formula; space group; case; functional; remark; mean atomic volume [Å³ per atom]; experimental value
tetragonal Hf2Mn; I4/mmm; -; r²SCAN; -; 17.8; -
tetragonal VCuAl; P4/nmm; under biaxial strain of -1.5% in the (100) plane; PET-OMAD-S (machine-learned potential); -; 13.0; -
hexagonal Mn4GaC2As; P-6m2; -; r²SCAN; -; 11.5; -
monoclinic Y2Ge3Si2; C2/m; -; r2SCAN+rVV10; -; 19.9; -
monoclinic C10H10Cl6IN2P; C2/m; -; r2SCAN+D4; -; 14.8; -
monoclinic Mo3Si4Ge2; C2; -; r²SCAN; -; 13.9; -
hexagonal Zr4O2SbS; P-6m2; -; GGA-PBEsol; -; 15.7; -
trigonal Ca3FeNb2O9; P-3m1; at 12 GPa; r²SCAN; doubtful; 11.6; -
tetragonal Ni5CuGa4; P4/mmm; under biaxial strain of -2.4% in the (001) plane; SOGGA; -; 11.5; -
monoclinic SrCaAgMg; P21/m; -; PET-MAD-S 1.6 (machine-learned potential); -; 32.1; -
Ba2PdLi3Ga4; P-4m2; -; r2SCAN+SOC; -; 23.2; -
orthorhombic NbMoWReSe8; Pmm2; -; vdW-DF; -; 23.4; -
trigonal ordered Hg0.25Cd0.75Se0.5Te0.5; P3m1; -; HSE; -; 32.1; -
tetragonal ordered Hf0.75Zr0.25O2; P-4m2; -; r²SCAN; -; 11.0; -
NaCdPS4; I-4; -; GGA-PBEsol; -; 26.1; -
trigonal InSc2AlO5; P3m1; -; rev-vdW-DF2; -; 13.2; -
monoclinic CuZnS2O8; C2/m; -; GGA-PBEsol; -; 11.1; -
HfNbN; P4/nmm; -; mBEEF; -; 13.7; -
fcc Ir; Fm-3m; -; PBEsol+SOC; -; 14.1; volume 14.15 Å³/atom (diffraction)
rhombohedral CdInSbSe; R3m; -; SevenNet-l3i5 (machine-learned potential); -; 33.6; -
rhombohedral ordered In0.75Al0.25Sb0.375As0.625; R3m; at 2 GPa; SOGGA; -; 27.9; -
Be2SeS; P-4m2; -; DFT-LDA; -; 15.1; -
triclinic TiSOCl6; P-1; at 1 GPa; rev-vdW-DF2; -; 22.6; -
trigonal SrPbZn2O2S2; P3m1; under uniaxial strain of -1.2% in the [11-20] direction; rev-vdW-DF2; -; 19.3; -
InBP2; P-4m2; -; r2SCAN+D3(BJ); -; 17.6; -
rhombohedral Co5In2Ni; R3m; -; PET-OMat-S (machine-learned potential); -; 13.8; -
trigonal Pt4Cu5Al3; P3m1; -; MACE-MPA-0 (machine-learned potential); -; 13.8; -
trigonal InAl5P2As4; P3m1; under biaxial strain of -0.5% in the (0001) plane; HSE; -; 22.7; -
orthorhombic ZrSnTe4; Cmc21; under uniaxial strain of +0.75% in the [010] direction; rev-vdW-DF2; -; 31.8; -
monoclinic Al3S4; C2/m; -; r²SCAN; -; 17.6; -
tetragonal Ba2YAgO4; P4/mmm; at 5 GPa; HSE; -; 19.0; -
LiMnAs; P4/nmm; -; PET-OMat-S (machine-learned potential); not the ground state; 14.2; -